{"compound": "Ta5Cr", "space_group": "P4/mmm", "method": "HSE12+SOC", "density of states within about 0.2 eV of the Fermi energy [states/eV per atom]": 0.851}
{"compound": "zinc-blende AlP", "space_group": "F-43m, no. 216", "system": "+4.5% shear strain between [110] and [001]", "method": "DFT-PBEsol", "E_strain [meV/atom]": 7.721, "shear stress τ [GPa]": 2.687}
{"compound": "WNb2VC4", "space_group": "Pmm2, no. 25", "method": "DFT-r2SCAN", "formation enthalpy [eV atom⁻¹]": -0.2}
{"compound": "Nb2Pt", "space_group": "P4/nmm", "method": "HSEsol", "minimum optical phonon frequency ω_min at the Γ point (imaginary modes negative) [cm^-1]": 73.13}
{"compound": "AuCuIn2Se4", "space_group": "I-4, no. 82", "method": "DFT-r2SCAN", "formation enthalpy [eV atom⁻¹]": -0.5}
{"compound": "Pb4Hg2Se4TeS", "space_group": "Cm, no. 8", "method": "PET-MAD-S 1.6 (machine-learned potential)", "volume per atom [Å³ per atom]": 34}
{"compound": "Ca2SnSe3", "space_group": "P-3m1, no. 164", "method": "DFT (LDA)", "volume per atom [Å³ per atom]": 25}
{"compound": "Co2SbAsS2", "space_group": "P21, no. 4", "system": "+1% uniaxial strain along [001]", "method": "r²SCAN+rVV10", "E_strain [meV/atom]": 1.411, "uniaxial stress (tension positive) [GPa]": 2.920}
{"compound": "LaY2NC2", "space_group": "P-3m1", "method": "r²SCAN+SOC", "volume per atom [Å³ per atom]": 17}
{"compound": "Pt5Cd", "space_group": "P4/mmm, no. 123", "method": "MACE-MPA-0 (machine-learned potential)", "incompressibility [GPa]": 209}
{"compound": "MgRuPb2O6", "space_group": "C2/m, no. 12", "method": "MVS", "net spin moment [Bohr magnetons per atom]": 0.2}
{"compound": "BeZnSn2Sb3P", "space_group": "P1, no. 1", "method": "evGW0@r²SCAN", "calculated minimum direct band gap [eV]": 0.862}
{"compound": "Fe3N2", "space_group": "I4/mmm", "method": "DFT-HSE06", "remark": "not the ground state", "density of states within about 0.4 eV of the Fermi energy [states/eV per atom]": 0.326, "largest atomic spin magnetic moment [μ_B]": 3.767}
{"compound": "AgBiOSe", "space_group": "P4/nmm, no. 129", "system": "-1.5% biaxial strain in the (110) plane", "method": "DFT (LDA)", "calculated VBM–CBM gap [eV]": 0.2, "experiment": "unstrained AgBiOSe (P4/nmm): band gap 0.95 eV (powder, diffuse reflectance)"}
{"compound": "Ruddlesden-Popper Sr2TiO4", "space_group": "I4/mmm", "system": "+1.5% biaxial strain in the (110) plane, other dimensions held", "method": "DSH", "calculated minimum direct band gap [eV]": 4.876}
{"compound": "ilmenite-type MgGeO3", "method": "DFT-PBEsol", "incompressibility [GPa]": 178, "experiment": "bulk modulus 187 GPa (ilmenite, cubic-anvil XRD)"}